Calculated properties

We ran MACE-MPA-0 (machine-learned potential) on Li₂SbNbO₆ (R-3) and found that its elastic constant C44 is 102.4 GPa, its Poisson's ratio (Hill average) is 0.218, its longitudinal speed of sound in a polycrystal is 7.201 km/s, its transverse speed of sound in a polycrystal is 4.322 km/s and its elastic Debye temperature is 640.2 K. We ran PET-OMat-S (machine-learned potential) on ordered GaP₀.₆As₀.₄ (R3m) and found that its elastic constant C44 is 39.53 GPa, its Poisson's ratio (Hill average) is 0.232, its Vickers hardness (empirical estimate) is 6.672 GPa, its longitudinal speed of sound in a polycrystal is 5.327 km/s, its transverse speed of sound in a polycrystal is 3.146 km/s and its elastic Debye temperature is 370.4 K. When akimotoite (MgSiO₃) is calculated with rigid-ion Morse (force field), the elastic constant C44 is 64.19 GPa. As measured, it has a C44 of 104 GPa (single crystal, Brillouin spectroscopy at room conditions). We ran MACE-MPA-0+D3(BJ) (machine-learned potential) on GaAl₆P₇ (R3m) and found that its elastic constant C44 is 37.36 GPa. We ran MACE-MPA-0 (machine-learned potential) on LiTiO₃ (P4mm) and found that its elastic constant C44 is 6.07 GPa and its Poisson's ratio (Hill average) is 0.371. When hexagonal GaP is calculated with PET-MAD-S 1.6 (machine-learned potential), the elastic constant C44 is 41.30 GPa, the Poisson's ratio (Hill average) is 0.238, the Vickers hardness (empirical estimate) is 7.596 GPa, the longitudinal speed of sound in a polycrystal is 5.955 km/s, the transverse speed of sound in a polycrystal is 3.490 km/s and the elastic Debye temperature is 422.7 K. As measured, GaP (F-43m) has a Poisson's ratio of 0.31 (single crystal), a longitudinal speed of sound of 6.32 km/s (298 K) and a transverse speed of sound of 3.75 km/s. As measured, GaP (sphalerite, F-43m) has a Vickers hardness of 940 kgf/mm² (50 g load, square pyramid). As measured, GaP (zincblende, F-43m) has a Debye temperature of 460 K (300 K). When Fe4Co3Pd (P4/mmm) is calculated with PET-OMat-S (machine-learned potential), the elastic constant C44 is 104.8 GPa. When Nb3V3Ru2 (R3m) is calculated with PET-OMat-S (machine-learned potential), the elastic constant C44 is 92.14 GPa, the Poisson's ratio (Hill average) is 0.346, the longitudinal speed of sound in a polycrystal is 5.960 km/s, the transverse speed of sound in a polycrystal is 2.893 km/s and the elastic Debye temperature is 389.9 K. When Ta₂NbWRu₄ (P4mm) is calculated with PET-MAD-S 1.6 (machine-learned potential), the elastic constant C44 is 32.33 GPa, the Poisson's ratio (Hill average) is 0.397, the longitudinal speed of sound in a polycrystal is 4.446 km/s, the transverse speed of sound in a polycrystal is 1.834 km/s and the elastic Debye temperature is 247.5 K. When ordered HgSe₀.₇₅Te₀.₂₅ (P3m1) is calculated with Stillinger-Weber (force field), the elastic constant C44 is 15.70 GPa. We ran rev-vdW-DF2 on ordered GeTe₀.₅S₀.₅ (P4/mmm) and found that its elastic constant C44 is 24.34 GPa, its Poisson's ratio (Hill average) is 0.203, its longitudinal speed of sound in a polycrystal is 4.553 km/s, its transverse speed of sound in a polycrystal is 2.778 km/s and its elastic Debye temperature is 314.9 K. When HgCd₂Te₃ (P3m1) is calculated with PET-OMat-S (machine-learned potential), the elastic constant C44 is 11.33 GPa, the Poisson's ratio (Hill average) is 0.327, the longitudinal speed of sound in a polycrystal is 2.888 km/s, the transverse speed of sound in a polycrystal is 1.463 km/s and the elastic Debye temperature is 147.1 K. When ScGaAlN₃ (P3m1) is calculated with MACE-MPA-0+D3(BJ) (machine-learned potential), the elastic constant C44 is 106.6 GPa, the Poisson's ratio (Hill average) is 0.278, the longitudinal speed of sound in a polycrystal is 8.748 km/s, the transverse speed of sound in a polycrystal is 4.852 km/s and the elastic Debye temperature is 754.5 K. We ran SevenNet-0 (machine-learned potential) on In₃PSb₂ (I-4m2) and found that its elastic constant C44 is 15.23 GPa, its Poisson's ratio (Hill average) is 0.357, its Vickers hardness (empirical estimate) is 1.901 GPa, its longitudinal speed of sound in a polycrystal is 3.301 km/s, its transverse speed of sound in a polycrystal is 1.556 km/s and its elastic Debye temperature is 162.6 K. We ran PET-OMat-S (machine-learned potential) on ThNi₄Al₈ (I4/mmm) and found that its elastic constant C44 is 65.52 GPa, its Poisson's ratio (Hill average) is 0.231, its longitudinal speed of sound in a polycrystal is 6.209 km/s, its transverse speed of sound in a polycrystal is 3.672 km/s and its elastic Debye temperature is 492.7 K. We ran PBE+D3(BJ) on GaAlAsSb (R3m) and found that its elastic constant C44 is 29.04 GPa, its Poisson's ratio (Hill average) is 0.259, its Vickers hardness (empirical estimate) is 4.955 GPa, its longitudinal speed of sound in a polycrystal is 4.661 km/s, its transverse speed of sound in a polycrystal is 2.657 km/s and its elastic Debye temperature is 296.0 K.